First-principles data

1. orthorhombic ordered GaP0.25As0.75 (Amm2), (001)-plane biaxial strain: +1.5%: PET-OMat-S (machine-learned potential) average volume per atom 23.4 Å³/atom
2. alpha-MoSi2 (I4/mmm): PBE (remark: without LO-TO splitting) top zone-centre optical mode 424 1/cm [lab value: highest zone-centre phonon 440 cm⁻¹ (Raman scattering)]
3. 3C-carborundum: r2SCAN E_form -0.36 eV atom⁻¹ [lab value: formation enthalpy -62.7 kJ/mol (3C, 298 K)]
4. orthorhombic ordered Si0.5Ge0.5 (Pmma), (001)-plane biaxial strain: -1%: PET-OMat-S (machine-learned potential) lowest zone-centre optic mode frequency (negative when imaginary) 98.48 1/cm
5. cubic manganese(II) orthosilicate (Fd-3m): rigid-ion Morse (force field) (remark: not the ground state) lowest zone-centre optic mode frequency (negative when imaginary) 138.2 1/cm
6. Cd3ZnS3Se (R3m): PBEsol+U hole conductivity effective mass (directional harmonic mean) 0.300 m_0
7. tetragonal hafnium germanate (I41/a), (001)-plane biaxial strain: +3%: PET-OMAD-S+D3(BJ) (machine-learned potential) strain energy 26.43 meV atom⁻¹, direction-averaged in-plane stress σ_ip (positive for tension) 13.50 GPa
8. orthorhombic CoCuSi2 (Pmc21), under biaxial strain of +2.25% in the (001) plane, other dimensions fixed: PBE D(E) averaged from about 0.2 eV below to about 0.2 eV above E_F 0.331 states/eV per atom
9. cubic GdY3Ni4Sb4 (P-43m): PBEsol E_form -0.95 eV atom⁻¹
10. tetragonal ordered Hf0.75Ti0.25O2 (P-4m2): PBE E_form -3.25 eV atom⁻¹
11. orthorhombic MnFe2Co2Ni7 (Pmmm), under biaxial strain of -3% in the (001) plane, other dimensions fixed: PBE magnetic moment 1.31 Bohr magnetons per atom
12. V5B2Si (I4/mcm), +1.6% biaxial strain in the (100) plane, other dimensions held: LDA D(E) averaged from about 0.4 eV below to about 0.4 eV above E_F 0.508 states/eV per atom